Calculated properties

Q: What does r2SCAN+D3(BJ) give for Te on the As site in SnZnPAs [I212121] (1 of 8 replaced)?
A: The calculated widest gap near the Fermi level is 0.710 eV and the calculated gap between filled and empty levels is 0.000 eV.

Q: What does DFT-r2SCAN give for Sb on the P site (3-fold site) in MgP2 [Cmce] (1 of 48 replaced)?
A: The calculated widest gap near the Fermi level is 0.904 eV and the calculated gap between filled and empty levels is 0.904 eV.

Task: estimate the DFT-r2SCAN result for N substituting for O (next to 1 Mo) in NaH3Co2Mo2O10 [C2/m] (1 in 20) (remark: doubtful).
Answer: calculated widest gap near the Fermi level 0.617 eV

Q: What does HISS give for Sc substituting for Lu (site 2 of 2) in Lu2TaNbO8 [P2] (1 in 4)?
A: The calculated widest gap near the Fermi level is 6.167 eV and the calculated gap between filled and empty levels is 6.167 eV.

Task: estimate the GW (G0W0 from r2SCAN) result for Sc on the Ga site in Ga2Te5 [I4/m] (1 of 8 replaced).
Answer: calculated widest gap near the Fermi level 1.779 eV and calculated gap between filled and empty levels 1.779 eV
Experiment gives Ga2Te5 (I4/m) a smallest direct gap of 1.36 eV (film, optical absorption corrected for scattering).

Q: What does DFT-HSE06 give for Na on the Ca site (9-fold site) in MgCa2AsSb [Cmc21] (1 of 12 replaced)?
A: The calculated widest gap near the Fermi level is 1.604 eV and the calculated gap between filled and empty levels is 0.000 eV.

Task: estimate the AM05 result for S on the O site in reidite (ZrSiO4) [I41/a] (1 of 16 replaced).
Answer: calculated widest gap near the Fermi level 2.939 eV and calculated gap between filled and empty levels 2.939 eV
Measurements on undoped ZrSiO4 (I41/amd) find a band gap of 7.1 eV (estimate from synchrotron-excited luminescence spectra).

Task: estimate the DFT-PBEsol result for Bi substituting for Te (site 5 of 5) in Zn8Se3Te5 [Cm] (5% Bi).
Answer: calculated widest gap near the Fermi level 0.437 eV and calculated gap between filled and empty levels 0.000 eV

Q: What does DD-RSH-CAM give for S on the Cl site in NbCl2BrI [Immm] (1 of 12 replaced)?
A: The calculated widest gap near the Fermi level is 2.297 eV, the calculated gap between filled and empty levels is 2.297 eV, the net spin moment of the cell is 1 μB and the largest spin moment on one atom is 0.597 μB.

Task: estimate the DFT-r2SCAN result for neutral Cu at an interstitial site in AuLaS2 [Pbcm] (supercell of 32 atoms).
Answer: calculated widest gap near the Fermi level 1.484 eV and calculated gap between filled and empty levels 0.000 eV

Task: estimate the DFT-HSE06 result for Na on the In site in CuAu-ordered InCuS2 [P-4m2] (1 of 8 replaced).
Answer: calculated widest gap near the Fermi level 1.299 eV and calculated gap between filled and empty levels 0.000 eV
Measurements on undoped InCuS2 (chalcopyrite, I-42d) find a band gap of 1.53 eV.

Q: What does DFT (LDA) give for SnPb2Br6 [R-3m]?
A: The calculated widest gap near the Fermi level is 2.017 eV and the calculated gap between filled and empty levels is 2.017 eV.

Task: estimate the DFT-HSE06 result for Nb on the Si site in wurtzite-derived ZnSiN2 (1 of 8 replaced).
Answer: calculated widest gap near the Fermi level 2.837 eV, calculated gap between filled and empty levels 1.561 eV, net spin moment of the cell 1 μB and largest spin moment on one atom 0.503 μB

Task: estimate the TASK result for Zn4SeTe3 [P-43m].
Answer: calculated widest gap near the Fermi level 2.381 eV and calculated gap between filled and empty levels 2.381 eV

Task: estimate the DFT-HSE06 result for N on the O site in PtLi8O6 [R-3] (16.7% N-doped).
Answer: calculated widest gap near the Fermi level 2.037 eV, calculated gap between filled and empty levels 2.037 eV, net spin moment of the cell 1 μB and largest spin moment on one atom 0.642 μB

Q: What does GW (G0W0 from r2SCAN) give for neutral antisite Si on the Sn sublattice (site 1 of 2) in Si5GeSn4 [I-4m2] (supercell of 30 atoms)?
A: The calculated widest gap near the Fermi level is 0.705 eV and the calculated gap between filled and empty levels is 0.705 eV.

Q: What does DFT-HSE06 give for In on the Si site (6-fold site) in Sn2GeSi3N8 [C2/m] (1 of 6 replaced)?
A: The calculated widest gap near the Fermi level is 2.067 eV and the calculated gap between filled and empty levels is 0.000 eV.

Task: estimate the DFT-HSE06 result for 2H-AlAgO2.
Answer: calculated widest gap near the Fermi level 2.864 eV and calculated gap between filled and empty levels 2.864 eV
Experimentally, AlAgO2 (Pna21) has an optical gap of 2.95 eV (at an unstated temperature, on a powder).

Task: estimate the DFT-HSE06 result for Ag on the Zn site in LiNbO3-type TiZnO3 (25% Ag-doped).
Answer: calculated widest gap near the Fermi level 2.898 eV, calculated gap between filled and empty levels 0.094 eV, net spin moment of the cell 1 μB and largest spin moment on one atom 0.407 μB
In experiments on undoped TiZnO3 (R-3), the band gap is 3.06 eV.

Task: estimate the DSH result for As substituting for Te (site 2 of 3) in Mg3Cd2ZnTe6 [P-4m2] (1 in 24) (remark: doubtful).
Answer: calculated widest gap near the Fermi level 1.859 eV, net spin moment of the cell 1 μB and largest spin moment on one atom 0.343 μB

Task: estimate the DD-RSH-CAM result for a neutral Cu interstitial in Rb2CuBr3 [Pnma] (48-atom cell).
Answer: calculated widest gap near the Fermi level 3.606 eV, calculated gap between filled and empty levels 1.906 eV, net spin moment of the cell 1 μB and largest spin moment on one atom 0.222 μB

Task: estimate the DD-RSH-CAM result for Cd3PbSe2Te2 [Cm].
Answer: calculated widest gap near the Fermi level 1.722 eV and calculated gap between filled and empty levels 1.722 eV

Q: What does HISS+SOC give for MgGeP2 [I-42d]?
A: The calculated widest gap near the Fermi level is 2.361 eV and the calculated gap between filled and empty levels is 2.361 eV.
When MgGeP2 (sphalerite, F-43m) is measured, the band gap is 2.0 eV.

Q: What does SCAN give for Al2InAsSb2 [P1]?
A: The calculated widest gap near the Fermi level is 0.462 eV and the calculated gap between filled and empty levels is 0.462 eV.

Q: What does DFT-HSE06 give for ZnCdMg4O6 [C2/m]?
A: The calculated widest gap near the Fermi level is 4.161 eV and the calculated gap between filled and empty levels is 4.161 eV.

Q: What does DFT-HSE06 give for Pb on the Ag site in Ag2CO3 [P21/m] (1 of 12 replaced)?
A: The calculated widest gap near the Fermi level is 1.900 eV and the calculated gap between filled and empty levels is 0.000 eV.
In experiments on undoped Ag2CO3 (monoclinic, P21/m), the band gap is 2.5 eV.

Task: estimate the DFT-HSE06 result for a neutral missing Cd atom (site 3 of 6) in Cd6Mg2S3Se5 [Cm] (supercell of 32 atoms).
Answer: calculated widest gap near the Fermi level 2.030 eV and calculated gap between filled and empty levels 0.000 eV

Task: estimate the DFT-HSE06 result for In substituting for Sc (site 1 of 2) in YSc4AlN6 [Pmmm] (1 in 8).
Answer: calculated widest gap near the Fermi level 1.552 eV and calculated gap between filled and empty levels 1.552 eV

Task: estimate the DFT-PBEsol result for Pb on the Al site (site 3 of 7) in Al7GaP4As4 [Cm] (7.14% Pb-doped).
Answer: calculated widest gap near the Fermi level 0.629 eV and calculated gap between filled and empty levels 0.000 eV

Q: What does DFT-HSE06 give for S substituting for O (site 2 of 2) in Ta2VO6 [P42/mnm] (1 in 24) (remark: not the ground state)?
A: The calculated widest gap near the Fermi level is 1.406 eV, the calculated gap between filled and empty levels is 1.406 eV, the net spin moment of the cell is 12 μB and the largest spin moment on one atom is 2.386 μB.

Q: What does HISS give for AlNaP2S6 [Fdd2]?
A: The calculated widest gap near the Fermi level is 4.252 eV and the calculated gap between filled and empty levels is 4.252 eV.

Task: estimate the DFT-HSE06 result for neutral O at an interstitial site in GaFeRbF6 [P312] (supercell of 27 atoms).
Answer: calculated widest gap near the Fermi level 2.504 eV, calculated gap between filled and empty levels 0.017 eV, net spin moment of the cell 14 μB and largest spin moment on one atom 4.005 μB